First-principles data

1. vacancy-ordered double perovskite Cs2TeCl6 (Fm-3m), +2% biaxial strain in the (001) plane: PET-MAD-S 1.6+D3(BJ) (machine-learned potential) average volume per atom 31.9 Å3/atom; vs measured: unstrained Cs2TeCl6 (Fm-3m): volume 31.65 Å³/atom (diffraction)